First-principles data

Task: estimate the PET-OMat-S (machine-learned potential) result for Co$_3$Pd (No. 164).
Answer: Hill shear modulus 77.35 GPa, isotropic Young's modulus in the Voigt–Reuss–Hill (VRH) scheme 202.5 GPa, elastic constant C$_{11}$ 299.9 GPa, elastic constant C$_{12}$ 136.3 GPa, elastic constant C$_{13}$ 103.8 GPa and elastic constant C$_{33}$ 302.7 GPa

Task: estimate the rigid-ion Morse (force field) result for Mg$_4$Zn$_3$O$_7$ (No. 12) (C2/m atomic arrangement with 52% mixed pairs).
Answer: Hill shear modulus 105.7 GPa, isotropic Young's modulus in the Voigt–Reuss–Hill (VRH) scheme 264.3 GPa and ΔE vs. Cm order 0.471 meV atom⁻¹

Task: estimate the PET-OMat-S (machine-learned potential) result for Ta$_6$PtPd (No. 123).
Answer: Hill shear modulus 59.35 GPa, isotropic Young's modulus in the Voigt–Reuss–Hill (VRH) scheme 162.2 GPa, elastic constant C$_{11}$ 283.3 GPa, elastic constant C$_{12}$ 158.1 GPa, elastic constant C$_{13}$ 172.4 GPa and elastic constant C$_{33}$ 250.2 GPa

Task: estimate the MACE-MPA-0 (machine-learned potential) result for zinc-blende copper monochloride.
Answer: Hill shear modulus 9.36 GPa, isotropic Young's modulus in the Voigt–Reuss–Hill (VRH) scheme 25.86 GPa, total energy per atom referenced to the wurtzite (B4) structure -6.00 meV atom⁻¹, ν$_{VRH}$ 0.382, longitudinal wave velocity of the polycrystalline aggregate 3.455 km s⁻¹ and shear sound speed (polycrystalline) 1.510 km s⁻¹
In the lab, it shows a shear modulus of 8.78 GPa (zincblende, Hill average from single-crystal stiffnesses, ultrasonic pulse), a Young's modulus of 24.8 GPa, a Poisson's ratio of 0.396 (zincblende, Hill average from single-crystal stiffnesses, ultrasonic pulse), a longitudinal speed of sound of 3.512 km/s (zincblende, Hill average from single-crystal stiffnesses, ultrasonic pulse) and a transverse speed of sound of 1.456 km/s (zincblende, Hill average from single-crystal stiffnesses, ultrasonic pulse).

Task: estimate the GFN1-xTB (tight binding) result for ordered Si$_{0.5}$Ge$_{0.5}$ (No. 187).
Answer: Hill shear modulus 37.49 GPa, isotropic Young's modulus in the Voigt–Reuss–Hill (VRH) scheme 96.54 GPa, elastic constant C$_{11}$ 133.7 GPa, elastic constant C$_{12}$ 51.50 GPa, elastic constant C$_{13}$ 40.85 GPa and elastic constant C$_{33}$ 147.7 GPa

Task: estimate the PET-MAD-S 1.6 (machine-learned potential) result for Rb$_2$CuBiCl$_6$ (No. 123).
Answer: Hill shear modulus 11.80 GPa, isotropic Young's modulus in the Voigt–Reuss–Hill (VRH) scheme 31.36 GPa, elastic constant C$_{11}$ 61.93 GPa, elastic constant C$_{12}$ 17.25 GPa, elastic constant C$_{13}$ 19.92 GPa and elastic constant C$_{33}$ 41.26 GPa

Q: What does MACE-MPA-0+D3(BJ) (machine-learned potential) give for LuYO$_3$ (No. 156)?
A: The Hill shear modulus is 56.78 GPa, the isotropic Young's modulus in the Voigt–Reuss–Hill (VRH) scheme is 152.6 GPa, the elastic constant C$_{11}$ is 276.4 GPa, the elastic constant C$_{12}$ is 154.0 GPa, the elastic constant C$_{13}$ is 110.7 GPa and the elastic constant C$_{33}$ is 196.9 GPa.

Q: What does MACE-MPA-0 (machine-learned potential) give for MgCoGeO$_4$ (No. 74)?
A: The Hill shear modulus is 63.98 GPa and the isotropic Young's modulus in the Voigt–Reuss–Hill (VRH) scheme is 166.8 GPa.

Q: What does MACE-MPA-0 (machine-learned potential) give for Nb$_6$AlSiC$_4$ (No. 187)?
A: The Hill shear modulus is 106.9 GPa, the isotropic Young's modulus in the Voigt–Reuss–Hill (VRH) scheme is 276.1 GPa, the elastic constant C$_{11}$ is 356.9 GPa, the elastic constant C$_{12}$ is 149.6 GPa, the elastic constant C$_{13}$ is 165.8 GPa and the elastic constant C$_{33}$ is 306.2 GPa.

Task: estimate the MACE-MPA-0+D3(BJ) (machine-learned potential) result for Ba2ZrSnO6 (P4/mmm).
Answer: Hill shear modulus 86.33 GPa, isotropic Young's modulus in the Voigt–Reuss–Hill (VRH) scheme 215.9 GPa, elastic constant C$_{11}$ 260.2 GPa, elastic constant C$_{12}$ 98.13 GPa, elastic constant C$_{13}$ 78.60 GPa and elastic constant C$_{33}$ 267.3 GPa

Q: What does PET-OMat-S (machine-learned potential) give for FeCuSbAs (No. 156)?
A: The Hill shear modulus is 27.77 GPa, the isotropic Young's modulus in the Voigt–Reuss–Hill (VRH) scheme is 75.59 GPa, the elastic constant C$_{11}$ is 132.7 GPa, the elastic constant C$_{12}$ is 69.65 GPa, the elastic constant C$_{13}$ is 63.41 GPa and the elastic constant C$_{33}$ is 159.1 GPa.

Q: What does PBEsol give for Cu$_2$GaScO$_4$ (No. 164)?
A: The Hill shear modulus is 50.21 GPa, the isotropic Young's modulus in the Voigt–Reuss–Hill (VRH) scheme is 135.8 GPa, the elastic constant C$_{11}$ is 215.6 GPa, the elastic constant C$_{12}$ is 80.57 GPa and the elastic constant C$_{13}$ is 109.0 GPa.

Q: What does PET-OMAD-S (machine-learned potential) give for γ-Si3N4 (Fd-3m)?
A: The Hill shear modulus is 246.3 GPa, the isotropic Young's modulus in the Voigt–Reuss–Hill (VRH) scheme is 584.8 GPa and the relative total energy (P63/m phase taken as zero) is 73.49 meV atom⁻¹.
Experimentally, it has a shear modulus of 247.5 GPa (cubic spinel (gamma), ceramic, Brillouin scattering) and a Young's modulus of 583.8 GPa (cubic spinel (gamma), ceramic, Brillouin scattering).

Q: What does MACE-MPA-0 (machine-learned potential) give for TiTa2MoCo8 (P3m1)?
A: The Hill shear modulus is 72.74 GPa, the isotropic Young's modulus in the Voigt–Reuss–Hill (VRH) scheme is 194.6 GPa, the elastic constant C$_{11}$ is 313.4 GPa, the elastic constant C$_{12}$ is 152.1 GPa, the elastic constant C$_{13}$ is 140.9 GPa and the elastic constant C$_{33}$ is 306.8 GPa.

Task: estimate the r²SCAN+rVV10 result for InSb (indium monoantimonide).
Answer: Hill shear modulus 22.34 GPa, isotropic Young's modulus in the Voigt–Reuss–Hill (VRH) scheme 57.45 GPa, elastic constant C$_{11}$ 64.29 GPa, elastic constant C$_{12}$ 34.80 GPa, elastic constant C$_{44}$ 29.52 GPa and ν$_{VRH}$ 0.285
When it is measured, the shear modulus is 22.1 GPa (isotropic average of measured elastic constants), the Young's modulus is 61.9 GPa (zincblende, isotropic polycrystal average), the C11 is 67.2 GPa (ZnS type, single crystal, adiabatic), the C12 is 36.5 GPa (300 K), the C44 is 31.32 GPa and the Poisson's ratio is 0.298 (isotropic average of measured elastic constants).

Task: estimate the PET-OMat-S (machine-learned potential) result for ZrCrN$_2$ (No. 187).
Answer: Hill shear modulus 64.17 GPa, isotropic Young's modulus in the Voigt–Reuss–Hill (VRH) scheme 172.6 GPa, elastic constant C$_{11}$ 304.0 GPa, elastic constant C$_{12}$ 107.5 GPa, elastic constant C$_{13}$ 97.13 GPa and elastic constant C$_{33}$ 480.9 GPa

Q: What does PET-OMat-S (machine-learned potential) give for LiInCo$_4$Se$_8$ (No. 216)?
A: The Hill shear modulus is 16.10 GPa, the isotropic Young's modulus in the Voigt–Reuss–Hill (VRH) scheme is 44.69 GPa, the elastic constant C$_{11}$ is 78.96 GPa, the elastic constant C$_{12}$ is 60.48 GPa, the elastic constant C$_{44}$ is 23.35 GPa and the ν$_{VRH}$ is 0.388.

Q: What does SevenNet-l3i5 (machine-learned potential) give for ordered Cd$_{0.5}$Zn$_{0.5}$O (No. 156)?
A: The Hill shear modulus is 25.78 GPa, the isotropic Young's modulus in the Voigt–Reuss–Hill (VRH) scheme is 71.73 GPa, the elastic constant C$_{11}$ is 138.3 GPa, the elastic constant C$_{12}$ is 87.49 GPa, the elastic constant C$_{13}$ is 90.72 GPa and the elastic constant C$_{33}$ is 184.6 GPa.

Q: What does PBE+SOC give for cubic caesium tin bromide?
A: The Hill shear modulus is 8.51 GPa, the isotropic Young's modulus in the Voigt–Reuss–Hill (VRH) scheme is 22.26 GPa, the elastic constant C$_{11}$ is 43.18 GPa, the elastic constant C$_{12}$ is 7.42 GPa and the elastic constant C$_{44}$ is 4.91 GPa.

Q: What does PET-OMat-S (machine-learned potential) give for MnFePd$_2$ (No. 47)?
A: The Hill shear modulus is 102.9 GPa, the isotropic Young's modulus in the Voigt–Reuss–Hill (VRH) scheme is 251.5 GPa and the Γ-point frequency of the computational cell's topmost phonon branch is 284.5 cm^-1.

Q: What does MACE-MPA-0 (machine-learned potential) give for In$_2$GaAs$_3$ (No. 156)?
A: The Hill shear modulus is 22.13 GPa, the isotropic Young's modulus in the Voigt–Reuss–Hill (VRH) scheme is 58.22 GPa, the elastic constant C$_{11}$ is 87.78 GPa, the elastic constant C$_{12}$ is 37.18 GPa, the elastic constant C$_{13}$ is 30.97 GPa and the elastic constant C$_{33}$ is 99.23 GPa.

Q: What does LDA give for AlSbSeTe$_2$ (No. 160)?
A: The Hill shear modulus is 17.99 GPa, the isotropic Young's modulus in the Voigt–Reuss–Hill (VRH) scheme is 46.74 GPa, the elastic constant C$_{11}$ is 81.45 GPa, the elastic constant C$_{12}$ is 36.27 GPa, the elastic constant C$_{13}$ is 21.65 GPa and the elastic constant C$_{33}$ is 46.44 GPa.

Q: What does PET-OMat-S (machine-learned potential) give for Ga5AlAs5Sb (P3m1)?
A: The Hill shear modulus is 34.34 GPa, the isotropic Young's modulus in the Voigt–Reuss–Hill (VRH) scheme is 85.60 GPa, the elastic constant C$_{11}$ is 104.8 GPa, the elastic constant C$_{12}$ is 36.81 GPa, the elastic constant C$_{13}$ is 25.28 GPa and the elastic constant C$_{33}$ is 122.0 GPa.

Q: What does PET-OMAD-S (machine-learned potential) give for MgBeSe$_4$ (No. 14)?
A: The Hill shear modulus is 41.52 GPa, the isotropic Young's modulus in the Voigt–Reuss–Hill (VRH) scheme is 102.6 GPa, the ν$_{VRH}$ is 0.236, the longitudinal wave velocity of the polycrystalline aggregate is 4.885 km s⁻¹, the shear sound speed (polycrystalline) is 2.872 km s⁻¹ and the θ$_D$^el is 353.9 K.